| crystal | symmetry | case | functional | remark | result | lab value |
|---|---|---|---|---|---|---|
| stannite Cu2ZnGeS4 | I-42m | Cd substituting for Ge, 1 in 4 | r²SCAN | - | energy of substitution 0.5 eV | - |
| Co$_3$PtPd$_2$ | - | thin (100)-oriented layer, ca. 11 Å thick, in the ordered crystal's own setting, outermost Pd sites occupied by Ni | HSE06 | - | theoretical band gap 0.0 eV | - |
| MgYRh | P-62m | - | PET-OMAD-S (machine-learned potential) | - | Hill-averaged shear modulus G$_H$ 35.64 GPa; Young's modulus E in the Hill approximation 93.57 GPa; single-crystal elastic constant C11 124.4 GPa; single-crystal elastic constant C12 58.34 GPa; single-crystal elastic constant C13 67.81 GPa; single-crystal elastic constant C33 113.4 GPa | - |
| V$_3$C$_2$Si | P6$_3$/mmc | neutral vanadium vacancy defect (6-fold site), 48-atom supercell, elemental reference states | HSE06 | doubtful: it includes the strain energy of another functional's geometry | E$_{form}$ 4.9 eV | - |
| Al$_3$PAs$_2$ | I$\bar{4}$m2 | - | DD-RSH-CAM | - | theoretical maximum gap around the Fermi energy 2.178 eV; theoretical highest occupied to lowest unoccupied eigenvalue gap 2.178 eV | - |
| fergusonite YNbO4 | C2/c | As substituting for Nb, 1 in 4 | LDA | - | theoretical maximum gap around the Fermi energy 3.963 eV; theoretical highest occupied to lowest unoccupied eigenvalue gap 3.963 eV | undoped YNbO4 (monoclinic fergusonite, C2/c): band gap = 4.55 eV (powder, UV-vis diffuse reflectance) |
| RbCaF$_3$ | P4/mbm | - | PBEsol | - | lowest ω$_{opt}$(Γ) (< 0 if imaginary) 38.91 1/cm | - |
| Bi2Sb4S2Te7 | P3m1 | Se substituting for Te (site 5 of 7), 1 in 21 | SOGGA | doubtful: it includes the strain energy of another functional's geometry | energy of substitution 0.0 eV | - |